{"formula": "InGaSc2N4", "sg": "P3m1", "case": "on the lattice of InGaAl2N4", "xc": "PET-OMAD-S (machine-learned potential)", "remark": "without LO-TO splitting", "highest optical phonon frequency at Γ [1/cm]": 785}
{"formula": "TaNbP2", "sg": "Cm", "xc": "PET-MAD-S 1.6 (machine-learned potential)", "remark": "without LO-TO splitting", "highest optical phonon frequency at Γ [1/cm]": 456}
{"formula": "Cu3TeS3Cl", "sg": "R3m", "case": "+0.8% biaxial strain in the (0001) plane", "xc": "SevenNet-0 (machine-learned potential)", "remark": "without LO-TO splitting", "highest optical phonon frequency at Γ [1/cm]": 310, "measured": "unstrained Cu3TeS3Cl (R3m): highest zone-centre phonon = 359 cm⁻¹ (powder, Raman)"}
{"formula": "Y2GaN3", "sg": "P3m1, No. 156", "xc": "SevenNet-l3i5 (machine-learned potential)", "remark": "without LO-TO splitting", "highest optical phonon frequency at Γ [1/cm]": 606}
{"formula": "K2AgGaF6", "sg": "Fm-3m, No. 225", "xc": "DFT (PBEsol)", "remark": "without LO-TO splitting", "highest optical phonon frequency at Γ [1/cm]": 537}
{"formula": "ZrS3", "sg": "P21/m, No. 11", "xc": "PBE+D3(BJ)", "remark": "without LO-TO splitting", "highest optical phonon frequency at Γ [1/cm]": 515, "measured": "highest zone-centre phonon = 529 cm⁻¹ (298 K, Ag mode, Raman)"}
{"formula": "Mo2SSe2Te", "sg": "P3m1", "case": "+2.25% shear strain between [11-20] and [0001]", "xc": "PBE+D3(BJ)", "remark": "without LO-TO splitting", "highest optical phonon frequency at Γ [1/cm]": 424}
{"formula": "HfWN2", "sg": "P3m1", "xc": "PET-OMat-S (machine-learned potential)", "remark": "without LO-TO splitting", "highest optical phonon frequency at Γ [1/cm]": 585}
{"formula": "rhombohedral KNbO3", "sg": "R3m, No. 160", "xc": "DFT (PBE)", "remark": "without LO-TO splitting", "highest optical phonon frequency at Γ [1/cm]": 586, "measured": "highest zone-centre phonon = 600 cm⁻¹ (A1(TO) frequency)"}
{"formula": "BaLi2Se2", "sg": "I4/mmm, No. 139", "xc": "PET-OMat-S (machine-learned potential)", "remark": "without LO-TO splitting", "highest optical phonon frequency at Γ [1/cm]": 379}
{"formula": "ordered Sn0.5Ge0.5O2", "sg": "P2/c, No. 13", "case": "-3.6% biaxial strain in the (100) plane", "xc": "DFT (PBEsol)", "remark": "without LO-TO splitting", "highest optical phonon frequency at Γ [1/cm]": 790}
{"formula": "Li2AuSn", "sg": "F-43m, No. 216", "case": "at 5 GPa", "xc": "r2SCAN+SOC", "remark": "without LO-TO splitting", "highest optical phonon frequency at Γ [1/cm]": 373}
{"formula": "ScGaN2", "sg": "R-3m", "xc": "DFT (PBE)", "remark": "without LO-TO splitting", "highest optical phonon frequency at Γ [1/cm]": 620}
{"formula": "SrCaTi2O6", "sg": "I-42m, No. 121", "case": "-3.6% biaxial strain in the (001) plane, other dimensions held", "xc": "r2SCAN meta-GGA", "remark": "without LO-TO splitting", "highest optical phonon frequency at Γ [1/cm]": 902}
{"formula": "double perovskite MgPb2TeO6", "sg": "Fm-3m, No. 225", "xc": "DFT (PBE)", "remark": "without LO-TO splitting", "highest optical phonon frequency at Γ [1/cm]": 728, "measured": "highest zone-centre phonon = 761 cm⁻¹ (powder, Raman)"}
{"formula": "anti-CdI2-type Ta2C", "case": "+1% biaxial strain in the (0001) plane", "xc": "DFT (PBE)", "remark": "without LO-TO splitting", "highest optical phonon frequency at Γ [1/cm]": 633}
{"formula": "SnSe2", "case": "2D sheet, -1.2% biaxial strain in its plane", "xc": "DFT-LDA", "remark": "without LO-TO splitting", "highest optical phonon frequency at Γ [1/cm]": 269}
{"formula": "ordered Si0.5Sn0.5", "sg": "P63mc, No. 186", "xc": "MACE-MPA-0 (machine-learned potential)", "remark": "without LO-TO splitting", "highest optical phonon frequency at Γ [1/cm]": 304}
{"formula": "GeSi4C5", "sg": "R3m", "xc": "PET-OMat-S (machine-learned potential)", "remark": "without LO-TO splitting", "highest optical phonon frequency at Γ [1/cm]": 901}
{"formula": "HfSiC2", "sg": "P63mc, No. 186", "xc": "DFT (PBE)", "remark": "without LO-TO splitting", "highest optical phonon frequency at Γ [1/cm]": 800}
{"formula": "Pb3SnC2", "sg": "P-3m1, No. 164", "xc": "PET-OMat-S (machine-learned potential)", "remark": "doubtful: it relaxed to a cell whose proportions differ from the given one's by over 8%; without LO-TO splitting", "highest optical phonon frequency at Γ [1/cm]": 1550}
{"formula": "marcasite-type FeSe2", "sg": "Pnnm", "xc": "DFT (PBEsol)", "remark": "without LO-TO splitting", "highest optical phonon frequency at Γ [1/cm]": 327}
{"formula": "TiSnS4", "sg": "P-3m1, No. 164", "case": "+1.6% biaxial strain in the (0001) plane", "xc": "PBE+D3(BJ)", "remark": "without LO-TO splitting", "highest optical phonon frequency at Γ [1/cm]": 361}
{"formula": "β-GaN", "case": "+1.2% biaxial strain in the (110) plane", "xc": "DFT (PBE)", "remark": "without LO-TO splitting", "highest optical phonon frequency at Γ [1/cm]": 510, "measured": "unstrained GaN (F-43m): highest zone-centre phonon = 552 cm⁻¹"}
{"formula": "TaIr3", "sg": "Pm-3m, No. 221", "case": "on the lattice of HfIr3", "xc": "DFT-LDA", "remark": "without LO-TO splitting", "highest optical phonon frequency at Γ [1/cm]": 172}
{"formula": "4H-SiC", "case": "at 6 GPa", "xc": "DFT (PBE)", "remark": "without LO-TO splitting", "highest optical phonon frequency at Γ [1/cm]": 920, "measured": "SiC (3-layer polytype, F-43m) at ambient pressure: highest zone-centre phonon = 795 cm⁻¹ (Raman)"}
{"formula": "ThInTe", "sg": "P4/nmm, No. 129", "xc": "DFT (PBEsol)", "remark": "without LO-TO splitting", "highest optical phonon frequency at Γ [1/cm]": 153}
{"formula": "Hf6TaSi7", "sg": "C2/m, No. 12", "xc": "PET-OMat-S (machine-learned potential)", "remark": "without LO-TO splitting", "highest optical phonon frequency at Γ [1/cm]": 354}
{"formula": "ordered Cd0.5Zn0.5S", "sg": "P3m1, No. 156", "case": "+3% biaxial strain in the (0001) plane", "xc": "DFT (PBE)", "remark": "without LO-TO splitting", "highest optical phonon frequency at Γ [1/cm]": 312}
{"formula": "PbTaSbO6", "sg": "F-43m", "xc": "SevenNet-0+D3(BJ) (machine-learned potential)", "remark": "without LO-TO splitting", "highest optical phonon frequency at Γ [1/cm]": 882}
{"formula": "Ag4InBi", "sg": "P-6m2", "xc": "MACE-MPA-0 (machine-learned potential)", "remark": "without LO-TO splitting", "highest optical phonon frequency at Γ [1/cm]": 120}
{"formula": "Pt2CoPdSi8", "sg": "R-3m, No. 166", "xc": "MACE-MPA-0 (machine-learned potential)", "remark": "without LO-TO splitting", "highest optical phonon frequency at Γ [1/cm]": 354}